Calculated properties

## Al1 In4 N5 [Imm2], under uniaxial strain of +1.2% in the [010] direction
SevenNet-l3i5 (machine-learned potential) results
remark: without LO-TO splitting
ω_max(Γ): 652 cm⁻¹

## La3RuZn2 [P4/mmm]
BEEF-vdW results
remark: without LO-TO splitting
ω_max(Γ): 137 cm⁻¹

## hexagonal BaBr2 [P-62m], +1.5% uniaxial strain along [1-100]
PBEsol results
remark: without LO-TO splitting
ω_max(Γ): 138 cm⁻¹

## Mg2 S1 Se3 Zn2 [P3m1]
PBEsol results
remark: without LO-TO splitting
ω_max(Γ): 367 cm⁻¹

## TaTi3C2 [Pm]
PBEsol results
remark: without LO-TO splitting
ω_max(Γ): 696 cm⁻¹

## Ga8 Se7 Te1 [P3m1]
rVV10 results
remark: without LO-TO splitting
ω_max(Γ): 284 cm⁻¹

## Pb1 S2 Sn1 [R3̄m]
r2SCAN results
remark: without LO-TO splitting
ω_max(Γ): 229 cm⁻¹

## Au2 Mo3 V3 [R32]
PET-OMat-S (machine-learned potential) results
remark: without LO-TO splitting
ω_max(Γ): 248 cm⁻¹

## Co2 Ni2 Pd1 [C2/m]
HSE06 results
remark: without LO-TO splitting
ω_max(Γ): 254 cm⁻¹

## chromium disilicide [Fddd]
AM05 results
remark: without LO-TO splitting
ω_max(Γ): 524 cm⁻¹
expt.: CrSi2 (P6422): highest zone-centre phonon 456 cm⁻¹ (single crystal, 295 K, circularly polarised Raman)

## Cd1 Mg2 Se4 Zn1 [P4̄m2], (110) biaxial strain, ε = +1%
PBEsol results
remark: without LO-TO splitting
ω_max(Γ): 326 cm⁻¹

## Na1 Se2 Tl1 [R3̄m]
PBEsol results
remark: without LO-TO splitting
ω_max(Γ): 161 cm⁻¹

## TaRuPtPd [Pmmm]
r2SCAN results
remark: doubtful: differences from other cells or methods may come from unequal k-meshes, smearings or other settings; without LO-TO splitting
ω_max(Γ): 221 cm⁻¹

## Be2 Hg1 S1 Se2 [Cmc2₁]
HSE06 results
remark: without LO-TO splitting
ω_max(Γ): 532 cm⁻¹

## Mg2 N2 Zr1 [P3̄m1], under uniaxial strain of -1% in the [0001] direction
HSE06 results
remark: without LO-TO splitting
ω_max(Γ): 527 cm⁻¹

## Pb3 Se1 Sn1 Te3 [P4/mmm]
PET-OMat-S (machine-learned potential) results
remark: without LO-TO splitting
ω_max(Γ): 117 cm⁻¹

## MgSc2SnO6 [R3], at 8 GPa
r2SCAN results
remark: without LO-TO splitting
ω_max(Γ): 685 cm⁻¹

## GaSb2BP4 [Pm]
PET-OMat-S (machine-learned potential) results
remark: without LO-TO splitting
ω_max(Γ): 700 cm⁻¹

## Ge2 Ru1 [Pnnm]
HSE06 results
remark: without LO-TO splitting
ω_max(Γ): 288 cm⁻¹

## Ca2 Hf1 P4 Zr1 [P2/m]
PBEsol results
remark: without LO-TO splitting
ω_max(Γ): 330 cm⁻¹

## C2 Hf1 Si1 [P6₃mc]
PBEsol results
remark: without LO-TO splitting
ω_max(Γ): 842 cm⁻¹

## Bi2 La1 Y1 [R3̄m], (101̄0) biaxial strain, ε = +1%
r2SCAN results
remark: without LO-TO splitting
ω_max(Γ): 157 cm⁻¹

## La3AuS6 [P-1], -1.2% biaxial strain in the (001) plane
r2SCAN results
remark: without LO-TO splitting
ω_max(Γ): 347 cm⁻¹

## Br6 Cd1 Rb1 Y1 [P312]
PBEsol results
remark: without LO-TO splitting
ω_max(Γ): 202 cm⁻¹